Formula & Space group & Case & measured & Theory & Remark & Result \\
\hline
cubic perovskite RbCaH$_{3}$ & - & - & - & HSE06 & - & calculated band gap 4.45 eV \\
Hf$_{3}$Zr$_{9}$O$_{4}$ & R32, #155 & - & - & r²SCAN & - & formation energy -1.50 eV per atom \\
UZrC$_{2}$ & R$\bar{3}$m, #166 & - & - & r2SCAN+rVV10 & - & shear modulus 119 GPa; Young's modulus 286 GPa \\
CuPdO2 & Pmna & - & - & r²SCAN & - & largest atomic moment 0.58 μB; magnetisation 0.00 T; lead of parallel spins over the best other order -50 meV per magnetic atom \\
Ta$_{2}$Ni$_{3}$Rh$_{3}$ & Pmmm, #47 & - & - & r²SCAN & - & volume 13.3 Å³ per atom \\
ScV$_{2}$O$_{6}$ & P2$_{1}$/m, #11 & - & - & r2SCAN+U & - & largest atomic moment 0.72 μB; magnetisation 0.10 T; lead of parallel spins over the best other order 79 meV per magnetic atom \\
Y$_{3}$C & Immm, #71 & - & - & rev-vdW-DF2 & - & formation energy -0.21 eV per atom \\
BaPt$_{2}$Pb$_{2}$ & P2$_{1}$/m, #11 & - & - & r²SCAN & - & shear modulus 21 GPa; Young's modulus 57 GPa \\
YRu$_{2}$RhB$_{2}$ & Cmmm, #65 & - & - & r²SCAN & - & net magnetic moment 0.00 μB per atom \\
YInSe$_{2}$ & R$\bar{3}$m, #166 & - & - & r2SCAN+rVV10 & - & volume 28.1 Å³ per atom \\
Na$_{6}$PdPb$_{2}$ & R$\bar{3}$m, #166 & (0001) surface & - & r²SCAN & - & surface energy 0.26 J/m² \\
BaMnAsF & P4/nmm, #129 & - & - & HSE06 & - & calculated least direct gap 1.85 eV \\
orthorhombic CaTiO$_{3}$ & Pnma, #62 & - & - & r2SCAN, without spin-orbit coupling, over all directions & - & mean electron effective mass 0.88 electron masses \\
rock-salt HfN & Fm$\bar{3}$m, #225 & - & volume 11.53 Å³/atom (diffraction) & r²SCAN & - & volume 11.6 Å³ per atom \\
Zr$_{4}$CuC$_{2}$N & R$\bar{3}$m, #166 & (01$\bar{1}$5) surface & - & r²SCAN & perhaps lowered by a distortion & surface energy 1.67 J/m² \\
Zr$_{5}$NiSn$_{3}$ & P6$_{3}$/mcm, #193 & - & - & PBEsol & - & shear modulus 67 GPa; Young's modulus 169 GPa \\
Cd4SeS3 & P-43m & - & - & HSE06 & - & calculated least direct gap 1.94 eV \\
6H-Ba$_{4}$Ta$_{2}$O$_{9}$ & P6$_{3}$/m, #176 & - & - & HSE06 & - & net magnetic moment 0.00 μB per atom \\
Ba$_{3}$Ir(CN)$_{3}$ & P6$_{3}$/m, #176 & - & - & r²SCAN & - & electronic permittivity by r2SCAN 5.61 \\
Li$_{4}$UO$_{5}$ & I4/m, #87 & - & - & r2SCAN, harmonic & - & lowest optical phonon at Γ (negative if imaginary) by r2SCAN 181 cm⁻¹; highest phonon at Γ without the LO shift by r2SCAN 717 cm⁻¹; lowest phonon among the waves that double the cell (negative if imaginary) by r2SCAN 78 cm⁻¹; most imaginary phonon (negative, or 0 if there is none) by r2SCAN 0 cm⁻¹; top of the phonon spectrum by r2SCAN 768 cm⁻¹; mean phonon frequency by r2SCAN 336 cm⁻¹ \\
V$_{36}$Rh$_{17}$AlC$_{18}$ & P$\bar{6}$m2, #187 & - & - & r²SCAN & - & net magnetic moment 0.00 μB per atom \\
Ca$_{2}$CrO$_{4}$ & Pnma, #62 & - & - & r2SCAN+U & - & formation energy -2.86 eV per atom \\
NiSnO$_{3}$ & R$\bar{3}$, #148 & (0001) surface & - & r2SCAN+U & - & surface energy 1.00 J/m² \\
Sc6Pd7Ga16 & Fm-3m & - & - & r²SCAN & - & density 7.34 g/cm³; energy above competing phases 70 meV/atom; cohesive energy 4.04 eV/atom; states at Fermi level 0.46 per eV per atom \\